MgCd2HgS4 [Pm] by PET-MAD-S 1.6 (machine-learned potential) => volume per atom 24.9 Å³ per atom
ordered AlTlS0.5Se1.5 [#156] by LDA => volume per atom 21.6 Å³ per atom
ordered Zn0.2Cd0.8Se [#82] by PBEsol => volume per atom 26.8 Å³ per atom
Rb2NaInI4 [#10], ε_biax = +1.5% in the (100) plane by r2SCAN => volume per atom 44.9 Å³ per atom
TiPtNiZn [#119], under uniaxial strain of -2.25% in the [100] direction by SevenNet-0 (machine-learned potential) => volume per atom 13.9 Å³ per atom
ordered CaIn1.5Ga0.5Te4 [#6], ε_biax = +3.6% in the (010) plane by PET-OMat-S (machine-learned potential) => volume per atom 36.5 Å³ per atom
NaAuS3 [C2/c] by mBEEF => volume per atom 26.5 Å³ per atom
TaRu5Si4 [#123], ε_biax = +1.5% in the (110) plane by r2SCAN => volume per atom 13.2 Å³ per atom
Ca3Zn2Ga [#123], ε_biax = -0.5% in the (100) plane by PBEsol => volume per atom 23.4 Å³ per atom
Li4CuNBrCl [#44], ε_biax = -1% in the (010) plane by PET-OMat-S+D3(BJ) (machine-learned potential) => volume per atom 15.3 Å³ per atom
Rb2PdS2 [Immm], +1% uniaxial strain along [100] by r²SCAN+SOC => volume per atom 26.6 Å³ per atom
BaTa2O6 [P-31m], -3% biaxial strain in the (11-20) plane by SevenNet-l3i5 (machine-learned potential) => volume per atom 15.5 Å³ per atom
manganese disilicide (MnSi2) [#123] by OFR2 => volume per atom 12.7 Å³ per atom
LiAgO2 [#12] by MS-PBEl => volume per atom 11.2 Å³ per atom
ordered Ta0.25Nb0.75Mo [#47] by PET-OMat-S (machine-learned potential) => volume per atom 16.9 Å³ per atom
dipotassium ditelluride (KTe) [#55] by PBEsol => volume per atom 34.2 Å³ per atom; vs experiment: KTe (P63/mmc): volume 42.70 Å³/atom (diffraction)